Task: estimate the LAK result for SnLaSbO₆ [P3̄1m].
Answer: electron effective mass m* 0.55 mₑ

Task: estimate the SevenNet-0 (machine-learned potential) result for calcite-type iron borate [R3̄c] (uniaxial strain ε = +1% along [0001]).
Answer: ΔE vs. the undeformed cell 0.427 meV atom⁻¹ and σ_uniaxial (tensile > 0) 1.478 GPa

Q: What does PET-OMAD-S (machine-learned potential) give for cesium rubidium mercury telluride (CsRbHgTe) [P4₂22]?
A: The highest Γ-point phonon frequency of the simulation cell is 95.21 cm-1 and the total-energy difference E − E(ordered F4̄3m) is -3.200 meV atom⁻¹.

Task: estimate the r2SCAN result for cobalt aluminum germanide (Co₄Al₃Ge) [Pmmm] (-3% [001] uniaxial strain, lateral dimensions fixed).
Answer: magnetization M 0.2 Bohr magnetons per atom

Q: What does r2SCAN give for rutile vanadium dioxide (uniaxial strain ε = +0.75% along [110])?
A: The average volume per atom is 10 A^3/atom.
Measurements on unstrained VO2 (P42/mnm) find a volume of 9.77 Å³/atom (diffraction).

Task: estimate the r2SCAN result for ZrPtNi₃Pd intermetallic [Cm] (ordered Cm structure with 33% unlike-atom pairs).
Answer: theoretical E_gap 0.0 eV

Q: What does vdW-DF2 give for MoWS3Se [R3m]?
A: The theoretical smallest valence-to-conduction band gap at the same k-point is 1.658 eV.

Q: What does HSE06 give for cadmium platinum gallium germanide (Cd₃PtGa₃Ge₂) [P6̄2m] (at 6 GPa)?
A: The theoretical E_gap is 0.0 eV.

Task: estimate the AM05 result for Au2HgGeS3Se [Cm].
Answer: E_form -0.1 eV/atom

Task: estimate the mTASK result for nickel palladium silicide (NiPdSi₂) [P4mm].
Answer: theoretical E_gap 0.0 eV

Task: estimate the r2SCAN result for NbHf₃C₂N₂ [R3m] (remark: doubtful).
Answer: E_form -1.4 eV/atom

Task: estimate the PBEsol+DMFT result for Fe₅CoNi₂ intermetallic [I4/mmm].
Answer: maximum long-time d-shell magnetic moment in the paramagnetic phase 1.707 μ_B, maximum short-time (τ = 0) d-shell moment 2.334 μ_B and mass enhancement m*/m 3.500

Task: estimate the MACE-MPA-0+D3(BJ) (machine-learned potential) result for InHgTeI [P3m1] (remark: without LO-TO splitting).
Answer: ω_max(Γ) 196 cm-1

Task: estimate the PBEsol result for tetragonal zinc phosphide.
Answer: theoretical E_gap 0.2 eV
As measured, it has a band gap of 1.5 eV (tetragonal, direct).

Q: What does HSE06@PBE give for Na₃SeO₄F [I4/mcm]?
A: The theoretical E_gap is 5.6 eV.

Task: estimate the LDA result for NiAs-type niobium monosulfide (uniaxial strain ε = -3% along [11̄00]).
Answer: density of electronic states g(E) within roughly 0.2 eV on either side of the Fermi level 0.669 states/eV per atom and Fermi velocity averaged over the Fermi surface 5.158 10⁵ m/s